Simulation summary

DFT-HSE06 predicts that ZrIrCoAl in F-43m has a mean atomic volume of 15.2 Å³/atom.
In experiments on Sr3V2O8 (R-3m), the volume is 14.10 Å³/atom (diffraction). PET-MAD-S 1.6 (machine-learned potential) predicts that palmierite-type strontium orthovanadate has a mean atomic volume of 14.0 Å³/atom.
DFT-r2SCAN gives V4WRu in P4/mmm a mean atomic volume of 13.6 Å³/atom.
HSE06+D3(BJ) gives TlHSe in P-1 a mean atomic volume of 23.9 Å³/atom.